At the AM05 level, MoPt2Co [P4/mmm, tetragonal] shows a total magnetic moment per atom of 0.57 μB per atom.
According to WC, half-Heusler ZrRuTe (+1.6% strain applied along the [111] axis) has a cell volume per atom of 20.9 Å3/atom.
At the DFT-PBEsol level, CoNi2 [I4/mmm, tetragonal] (biaxially strained by +1% in the (001) plane) shows a DOS near E_F (about ±0.2 eV) of 1.026 states/eV per atom, a ⟨v_F⟩ of 3.284 10⁵ m/s, a spin polarization P close to the Fermi level of -69.20 %, a maximum atom-resolved spin moment of 1.732 μB, a strain energy E_s of 2.158 meV/atom and a mean in-plane normal stress in the tension-positive convention of 3.129 GPa.
At the DD-r2SCANH level, NaScTe2 [R-3m, rhombohedral] shows a calculated direct band gap of 2.187 eV.
At the DFT-PBEsol level, KBr2 [C2/m, monoclinic] (biaxially strained by +3% in the (100) plane) shows a lowest zone-center optical phonon frequency (negative if imaginary) of 26.86 cm^-1.
According to DFT-PBEsol, calcium fluoride [Fm-3m, cubic] (-0.75% strain applied along the [111] axis) (remark: without LO-TO splitting) has an ω_max(Γ) of 322 cm^-1. Experiment gives unstrained CaF2 (fluorite, Fm-3m) a highest zone-centre phonon of 320 cm⁻¹ (Raman spectroscopy).
According to DFT-r2SCAN, TiMoGeSi3 [C2, monoclinic] has an enthalpy of formation of -0.39 eV per atom.
According to PET-MAD-S 1.6 (machine-learned potential), SrMgZnGa2 [I-4m2] (-0.75% biaxial strain in the (110) plane) (remark: without LO-TO splitting) has an ω_max(Γ) of 251 cm^-1.
According to DFT-r2SCAN, Heusler Rh2CuSn [Fm-3m, cubic] has a unit-cell edge length a of 6.154 Å, a mass density of 11.06 g/cm^3 and a ⟨d_NN⟩ of 2.665 Å. Experiment gives it a = 6.146 Å (L21 Heusler, powder, 298 K).
According to DFT-r2SCAN, Mg2Zn3S2Se3 [R3m, rhombohedral] has a cell volume per atom of 22.7 Å3/atom.
At the DFT (LDA) level, CdZnTe2 [Pmm2, orthorhombic] (biaxially strained by -2% in the (001) plane) shows a cell volume per atom of 29.8 Å3/atom.
At the PET-MAD-S 1.6 (machine-learned potential) level, Ti2TaAl3 [Cmmm, orthorhombic] shows a cell volume per atom of 16.2 Å3/atom.
According to DFT-PBEsol, Hf2MoRu [P4/mmm, tetragonal] has a ρ(300 K) of 9.6 uOhm cm.
According to DFT (LDA), Mg2CdZnTe4 [P-4m2, tetragonal] has a calculated bandgap of 1.44 eV.
At the DFT-r2SCAN level, B2Al2PAs3 [Cm] (remark: doubtful) shows a static dielectric constant ε_0 of 10.5.
According to PET-OMat-S (machine-learned potential), Zr3As [Pm-3n] has a cell volume per atom of 20.5 Å3/atom.